Simulation summary

Q: What does PBE+D4 give for potassium metal [Im-3m] (+2% uniaxial deformation along [110])?
A: The volume is 71 Å³ per atom.
In experiments on unstrained K (Im-3m), the volume is 75.62 Å³/atom (diffraction).